Sc3In2N5 (R-3m), -2.4% biaxial strain in the (0001) plane by PBEsol → atomic volume 11.3 A^3/atom
ClCsI₂Pb (Pmmm) by WC → E_form -1.49 eV per atom
LuN₃Y₂ (P-3m1) by PBEsol → crystal density 7.889 g/cm³, ⟨d_NN⟩ 2.394 Å, lattice parameter along the a axis 3.396 Å, unit-cell edge length c 8.320 Å, mean bond length between the Lu site and its 6 nearest neighbours 2.373 Å
cuprite red copper oxide by revPBE+D3(BJ) → atomic volume 12.9 A^3/atom [experiment: volume 12.97 Å³/atom (diffraction)]
trigonal lithium metaniobate by PET-OMAD-S (machine-learned potential) → c44 61.73 GPa, polycrystalline Poisson's ratio ν (Hill average) 0.242, longitudinal wave velocity of the polycrystalline aggregate 6.587 km s⁻¹, aggregate shear-wave velocity V_S 3.844 km s⁻¹, θ_D from the mean sound velocity 579.3 K [experiment: C44 60 GPa (trigonal, 298 K), Poisson's ratio 0.25, longitudinal speed of sound 6.57 km/s (acoustic velocity for backward Brillouin scattering), transverse speed of sound 3600 m/s (single crystal, quasi-shear wave, about 5 deg from Z axis in Y-Z plane), Debye temperature 503 K]
O₉Pb₃Ti₂Zr (Pmm2), ε_biax = +3% in the (010) plane by vdW-DF-C09 → atomic volume 13.7 A^3/atom
CoMo₂PtSi₂ (R-3m) by r2SCAN (remark: doubtful: it includes the strain energy of another functional's geometry) → E_form 0.20 eV per atom
Sb₃ScSeTe₅ (Cm) by PBE+D3(BJ) → crystal density 6.420 g/cm³, ⟨d_NN⟩ 2.863 Å, lattice parameter along the a axis 14.40 Å, b 4.095 Å, unit-cell edge length c 9.921 Å, cell angle beta (conventional cell) 94.92 °
Cr₅Cs₃O₉ (P31m) by r2SCAN → net spin moment 0.88 μB/atom
Cs2PdI2F4 (C2/m), +2.4% biaxial strain in the (010) plane, other dimensions held by PBE → calculated band gap 0.81 eV
Hf₂Se₄Te₂Ti (P3m1) by rev-vdW-DF2 (remark: doubtful) → N(E) within ~0.2 eV of E_F 0.216 states/eV per atom
PbWSe4 (P2/m) by PBEsol → N(E) within ~0.2 eV of E_F 0.346 states/eV per atom
Ru2FeBi (Fm-3m) by SevenNet-l3i5 (machine-learned potential) → bulk modulus 158 GPa
BiNbO₆Pb₂ (Amm2), (010) in-plane biaxial strain of -3%, no out-of-plane cell relaxation by PBE → direction-averaged hole mass m_h (harmonic mean) 0.768 m0, total energy per atom referenced to zero strain 11.19 meV per atom, direction-averaged in-plane stress σ_ip (positive for tension) -3.538 GPa
TaVC2 (P4/mmm), on the lattice of TaNbC2 by optB88-vdW → N(E) within ~0.2 eV of E_F 0.602 states/eV per atom, mean magnitude of the group velocity on the Fermi surface 4.490 10⁵ m/s, Hill-averaged shear modulus G_H 159.5 GPa, Hill Young's modulus E_H 378.4 GPa, c11 423.1 GPa, c12 92.73 GPa
moly disulfide, sheet, in-plane uniaxial ε = +1.6%, ⊥ shortest lattice translation, other dimensions kept constant by PET-OMAD-S (machine-learned potential) (remark: without LO-TO splitting) → highest-frequency Γ mode without LO–TO splitting 458 cm-1